First-principles data

| crystal | space group | case | observed | theory | remark | result |
|---|---|---|---|---|---|---|
| Cd₂ZnS₃ | F222, #22 | - | - | DFT (PBEsol) | - | lattice constant a 5.641 Å; lattice constant b 5.643 Å; lattice constant c 17.20 Å; density 4.686 g/cm³; mean distance to the nearest neighbour 2.431 Å; mean distance from Cd to its 4 nearest neighbours 2.514 Å |
| TiW₂VO₈ | Cm, #8 | - | - | HSE06 hybrid DFT | - | theoretical band gap 0.0 eV |
| PdPt₃S₄ | Fmmm, #69 | - | - | r2SCAN meta-GGA | - | hole mass (harmonic mean over directions) 0.484 m_e; shear modulus (Hill average) 31.89 GPa; Young's modulus (Hill average) 88.68 GPa; energy of mixing from PtS and PdS in the P42/mmc structure -0.964 meV/atom; Poisson's ratio (Hill average) 0.391; longitudinal speed of sound in a polycrystal 4.420 km/s |
| Nb2Se3 | P21/m | (010) surface, 3.4 Å film | - | r2SCAN+D3(BJ)-ATM | - | electron affinity 4.7 eV |
| In₂PSb(11-20) | R-3m, #166 | 8.0 Å thick film | - | r2SCAN meta-GGA | doubtful: it includes the strain energy of another functional's geometry | surface energy 0.6 J/m² |
| In₂Ga₃AlAs₆ | Pm, #6 | - | - | optB88-vdW | - | theoretical gap between filled and empty levels 0.110 eV |
| TiZr₂SnS₈ | C2/m, #12 | - | - | optB86b-vdW | - | energy of mixing from TiSn3S8 and TiZr3S8 in the R-3m structure 32.66 meV/atom |
| Pt₂GeSi | - | thin film exposing the (001) face, approximately 7 Å thick, indexed in the ordered unit cell, with Sn on the outermost Ge sites | - | DFT (PBEsol) | - | mean distance to the nearest neighbour 2.426 Å; height between the outermost atoms 6.339 Å; distance from a replaced site to the nearest atom of the rest of the film 2.759 Å |
| ferroelectric orthorhombic zirconia(100) | - | 5.3 Å thick film | ZrO2 (phase not stated): electron affinity = 2.5 eV | revPBE | - | electron affinity 3.1 eV |
| Ga₂NP | R3m, #160 | neutral P interstitial (Pᵢ), simulation box of 28 atoms | - | DFT (PBE) | doubtful | density of states within about 0.4 eV of the Fermi level 0.137 states/eV per atom |
| In₆Sn(100) | C2/m, #12 | 11.2 Å thick film | - | revPBE | - | work function 3.8 eV |
| Cd4Zn4SbSe5Te2 | Pmm2 | far pair | - | DFT (PBE) | - | shortest distance between the two Sb atoms 6.341 Å |
| purple plague (Al₂Au) | - | substitutional Pd impurity at the Au site (PdAu), sublattice concentration 1/8 | - | DFT (PBEsol) | - | lattice constant a 5.987 Å; mean distance from the doped site to its 8 nearest neighbours 2.543 Å; change in volume per atom -0.674 % |
| Ge₂SbAlS₅ | P3m1, #156 | 2D sheet, 1 monolayer | - | rev-vdW-DF2 | - | cleavage energy 0.4 J/m² |
| MgV2O6 | C2/m | neutral O vacancy (2-fold site), 27-atom cell | - | LDA+U | - | net spin moment of the cell 2 μB; largest spin moment on one atom 1.670 μB |
| Ga₂AlBSb₄ | R3m, #160 | neutral Ga vacancy (VGa) (site 2 of 2), simulation box of 32 atoms | - | DFT (PBEsol) | - | density of states within about 0.4 eV of the Fermi level 0.219 states/eV per atom |
| tin dioxide | P3₁21, #152 | - | SnO2 (rutile, P42/mnm): band gap = 3.7 eV | HSE06@PBE | - | theoretical smallest direct gap 3.446 eV |
| cesium aluminate | I4₁/amd, #141 | substitutional Ge impurity at the Al site (GeAl), -1% (001) epitaxial strain, dopant fraction 1/8 | - | DFT-LDA | doubtful: it includes the strain energy of another functional's geometry | substitution energy 6.1 eV |
| K₃Ta₂NbO₉ | P4/mmm, #123 | - | - | DFT (PBEsol) | - | lattice constant a 3.989 Å; lattice constant c 11.97 Å |
| Ga₂AlInO₆ | R3, #146 | - | - | DFT (PBE) | - | shear modulus (Hill average) 85.82 GPa; Young's modulus (Hill average) 223.0 GPa; highest zone-centre vibration of the computed cell 644.7 cm⁻¹; energy of mixing from GaAlO3 and GaInO3 in the R-3 structure 28.96 meV/atom; Poisson's ratio (Hill average) 0.299; longitudinal speed of sound in a polycrystal 7.061 km/s |
| CoNiAl₂(110) | P4/mmm, #123 | 4.1 Å thick film | - | MEAM (force field) | - | surface energy 1.3 J/m² |
| Mg₄TeS₃ | Pm-3m, #221 | - | - | PET-OMAD-S (machine-learned potential) | - | transverse speed of sound in a polycrystal 3.586 km/s; elastic Debye temperature 437.7 K |
| WMoS₄ | C2/m, #12 | 2D sheet, 2L | - | DFT-LDA | - | electron affinity 4.4 eV |
| zinc-blende cadmium telluride(110) | F-43m, #216 | 9.4 Å thick film | ionisation energy = 5.8 eV ((110) face) | DFT (PBE) | - | ionization energy 5.3 eV |
| BiSbSe₂Te | R3m, #160 | - | BiSbSe2Te (tetradymite solid solution, R-3m): band gap = 0.3 eV (77 K, scanning tunneling spectroscopy) | revPBE+D3(BJ) | - | theoretical band gap 0.3 eV |
| NiAs-type AuSn | - | substitutional Sb impurity at the Sn site (SbSn), sublattice concentration 1/16 | - | DFT (PBE) | - | lattice constant a 4.420 Å; lattice constant c 5.641 Å; mean distance from the doped site to its 6 nearest neighbours 2.927 Å; change in volume per atom 0.410 % |
| Y₂TaNbO₈ | C2, #5 | neutral Y vacancy (VY) (site 1 of 2), simulation box of 24 atoms | - | TPSS | - | net spin moment of the cell 2.999 μB; largest spin moment on one atom 0.545 μB |
| Pd₂Au₃Ag(100) | C2/m, #12 | 6.9 Å thick film | - | DFT-LDA | - | work function 5.7 eV |
| magnesium metagermanate | - | thin film exposing the (100) face, approximately 11 Å thick, indexed in the ordered unit cell, with Se on the outermost O sites | - | DFT (PBEsol) | doubtful | density of states within about 0.2 eV of the Fermi level 0.114 states/eV per atom |
| MoPt | - | thin film exposing the (100) face, thickness ≈ 11 Å, indexed as {0001} in the underlying hexagonal cell, Co substituted for the outermost Mo | - | DFT (PBE) | - | mean distance to the nearest neighbour 2.648 Å; height between the outermost atoms 8.831 Å; distance from a replaced site to the nearest atom of the rest of the film 2.590 Å |
| YLu₃O₆ | Cm, #8 | - | - | r2SCAN meta-GGA | - | formation energy -3.8 eV per atom |
| CoNiB₂ | C2/m, #12 | substitutional Mn impurity at the Ni site (MnNi), sublattice concentration 1/6 | - | DFT (PBEsol) | - | lattice constant a 7.213 Å; lattice constant b 2.864 Å; lattice constant c 5.973 Å; mean distance from the doped site to its 7 nearest neighbours 2.090 Å; change in volume per atom 0.038 % |